First-principles data

* MgHgAs2O7 in #5: PBE+D3 (remark: doubtful: the cell isn't fully relaxed) average volume per atom 13.3 Å³/atom
* cubic CaTiO3, at 1.5 GPa: LAK average volume per atom 11.6 Å³/atom; vs measured: CaTiO3 (Pnma) at ambient pressure: volume 11.17 Å³/atom (diffraction)
* ordered Ta0.25Nb0.75N in #12: PET-OMat-S (machine-learned potential) average volume per atom 11.0 Å³/atom
* ordered Si0.5Sn0.5 in #119, at 2 GPa: PET-OMAD-S (machine-learned potential) average volume per atom 20.5 Å³/atom
* Al6P5As in #156, +2% biaxial strain in the (0001) plane: GFN1-xTB (tight binding) average volume per atom 22.1 Å³/atom
* PbSi3C2Ge2 in #156: PET-OMat-S (machine-learned potential) average volume per atom 18.1 Å³/atom
* CoFe in #166: EAM (force field) average volume per atom 11.3 Å³/atom; vs measured: CoFe (Pm-3m): volume 11.66 Å³/atom (diffraction)
* Zn3SSeTe in #8, -1.6% uniaxial strain along [010]: DFT-PBE average volume per atom 23.9 Å³/atom
* ordered Sn0.5Ge0.5S in #26: rev-vdW-DF2 average volume per atom 22.6 Å³/atom
* Pt7Ni in #10, +2% biaxial strain in the (001) plane: MEAM (force field) average volume per atom 14.8 Å³/atom
* Sr3TiMoO7 in #107: MACE-MPA-0 (machine-learned potential) average volume per atom 13.8 Å³/atom
* KMo2AgC2 in P-6m2, -1.5% uniaxial strain along [0001]: DFT-PBE average volume per atom 15.6 Å³/atom
* MgCu2-type HfMo2: DFT-r2SCAN average volume per atom 17.9 Å³/atom; vs measured: volume 18.13 Å³/atom (diffraction)
* ordered Ta0.6Nb0.4N in #38, -0.5% biaxial strain in the (001) plane: DFT-r2SCAN average volume per atom 10.7 Å³/atom
* KLaZr2O6 in #51: SevenNet-l3i5 (machine-learned potential) average volume per atom 14.4 Å³/atom
* wurtzite AlP, +3% uniaxial strain along [1-100]: DFT-PBEsol average volume per atom 21.1 Å³/atom
* Al2PBi in R3m: DFT-PBE average volume per atom 26.9 Å³/atom
* ordered Sn0.2Ge0.4Si0.4 in #8, -2% biaxial strain in the (100) plane: DFT-PBEsol average volume per atom 23.1 Å³/atom
* TaNbCo3Ga in P-6m2, -0.8% uniaxial strain along [0001]: DFT-PBE average volume per atom 13.3 Å³/atom
* ZrPtSe4 in #10: PBE+D3(BJ) average volume per atom 22.2 Å³/atom
* Al5P2As2Sb in #44: SevenNet-l3i5+D3(BJ) (machine-learned potential) average volume per atom 22.9 Å³/atom
* Pd2AuAg in #12, at 10 GPa: PET-OMat-S (machine-learned potential) average volume per atom 15.5 Å³/atom
* CdZn5SeTe5 in P3m1: DFT-PBEsol average volume per atom 27.9 Å³/atom
* TaC in #194, at 10 GPa: PET-MAD-S 1.6 (machine-learned potential) average volume per atom 10.7 Å³/atom; vs measured: TaC (Fm-3m) at ambient pressure: volume 11.04 Å³/atom (diffraction)
* ordered AlAs0.5Sb0.5 in #156, +2% biaxial strain in the (0001) plane: DFT-PBEsol average volume per atom 26.8 Å³/atom
* AuLiI2 in R3m: DFT-PBEsol average volume per atom 32.4 Å³/atom
* GaY3N4 in #215: DFT-PBEsol average volume per atom 16.1 Å³/atom
* tetragonal BaFe2As2 in #139, +0.8% uniaxial strain along [001]: PET-OMat-S (machine-learned potential) average volume per atom 20.2 Å³/atom; vs measured: unstrained BaFe2As2 (I4/mmm): volume 20.43 Å³/atom (293 K, diffraction)
* Mg5Zn2O7 in #166, -1.5% uniaxial strain along [11-20]: CHGNet 0.3.0 (machine-learned potential) average volume per atom 9.7 Å³/atom
* Ca2TiSnO6 in #25: MACE-MPA-0 (machine-learned potential) average volume per atom 13.1 Å³/atom
* ordered SrGa1.5Al2.5 in #3, at 2 GPa: PET-OMat-S (machine-learned potential) average volume per atom 21.2 Å³/atom
* Ru2CoAgAl4 in #166: SevenNet-0 (machine-learned potential) average volume per atom 13.7 Å³/atom